Computed values

r²SCAN+D3(BJ) predicts that Te2Se in P63mc (+2% uniaxial strain along [1-100]) has a wavenumber of the lowest-lying optical phonon at the Brillouin zone centre (negative if imaginary) of 19.83 cm⁻¹.
DFT-LDA predicts that Ti3Cu2 in I4/mmm (on the lattice of Zr3Cu2) has a density of states within about 0.2 eV of the Fermi energy of 1.380 states/eV per atom.
SevenNet-0 (machine-learned potential) gives LaPdAs in I41md a C44 of 17.77 GPa, a ν (Hill average) of 0.396, a longitudinal wave velocity of the polycrystalline aggregate of 3.930 km s⁻¹, a polycrystalline transverse sound velocity of 1.632 km s⁻¹ and a Debye temperature from elastic constants of 193.3 K.
HISS gives V5Si in Cmmm a volume of 12.7 Å³ per atom.
HSE gives ordered Si0.5Ge0.3Sn0.2 in R3m (4 GPa) a volume of 22.5 Å³ per atom.
GGA-PBEsol gives L12 Pt3Sn a wavenumber of the lowest-lying optical phonon at the Brillouin zone centre (negative if imaginary) of 90.86 cm⁻¹.
optB88-vdW gives SnGe in P-3m1 (at 4 GPa) (remark: without LO-TO splitting) a maximum zone-center phonon frequency (no LO-TO splitting) of 235 cm⁻¹.
SevenNet-0+D3(BJ) (machine-learned potential) gives monoclinic Y2O3 in C2/m (+2.25% uniaxial strain along [100], other dimensions held) (remark: without LO-TO splitting) a maximum zone-center phonon frequency (no LO-TO splitting) of 582 cm⁻¹. As measured, unstrained Y2O3 (Ia-3) has a highest zone-centre phonon of 592 cm⁻¹ (powder, Raman).